First-principles data

formula	space group	system	theory	remark	result	experiment
monoclinic HfSeTe	Cm	two-dimensional crystal, 1-layer	rVV10	-	density of states within about 0.2 eV of the Fermi energy 0.207 states/eV per atom	-
monoclinic ordered Cd<sub>0.375</sub>Hg<sub>0.5</sub>Zn<sub>0.125</sub>S	Pm	Ga atom occupying a Cd lattice site (site 3 of 3), site fraction 1/6	DFT-PBEsol	-	substitution energy E<sub>sub</sub> 0.60 eV	-
orthorhombic AgAlS<sub>2</sub> (silver aluminum sulfide)	Pna2<sub>1</sub>	-	DFT-HSE06	-	V/N 21.5 Å³ per atom	AgAlS2 (P3m1): volume 18.14 Å³/atom (diffraction)
TlCNS	Pbcm	(010) surface, 10.0 Å film	DFT-HSE06	-	calculated VBM–CBM gap 3.00 eV	-
W5Mo3	P4/mmm	(110) surface, 8.9 Å film	DFT-PBEsol	-	specific surface energy 3.42 J/m2	-
hexagonal ZnAuHf<sub>4</sub>C<sub>2</sub>	P-6m2	neutral Zn-on-Hf antisite (site 1 of 2), 32-atom simulation cell, with respect to the elemental phases	OFR2	doubtful: it includes the strain energy of another functional's geometry	E<sub>f</sub> 2.93 eV	-
fergusonite yttrium niobate	C2/c	Bi atom occupying a Nb lattice site, site fraction 1/4	DFT-HSE06	doubtful: it includes the strain energy of another functional's geometry	substitution energy E<sub>sub</sub> 7.92 eV	-
tetragonal Fe<sub>2</sub>BaC<sub>2</sub>	I4/mmm	-	DFT-r2SCAN	-	density of states within about 0.4 eV of the Fermi energy 0.706 states/eV per atom	-
tetragonal Ni<sub>2</sub>RuW	P4/mmm	neutral Ni-on-Ru antisite, 32-site supercell	DFT-PBEsol	-	density of states within about 0.4 eV of the Fermi energy 0.827 states/eV per atom	-
tetragonal GaZnTiZr	I-4m2	(100) face, film 4.1 angstroms in thickness	vdW-DF2	-	work function φ 3.98 eV	-
orthorhombic Cu<sub>2</sub>MgSiS<sub>2</sub>Se<sub>2</sub>	Fmm2	-	PET-OMat-S (machine-learned potential)	-	E<sub>form</sub> -0.62 eV/atom	-
MgSbSe2Br	C2/m	-	DFT-HSE06	-	a-axis length 13.32 Å; lattice parameter b 3.934 Å; unit-cell parameter c 10.26 Å; mass per unit volume 4.743 g/cm3; average nearest-neighbor distance 2.637 Å; interaxial angle β in the conventional cell 90.06 degrees	-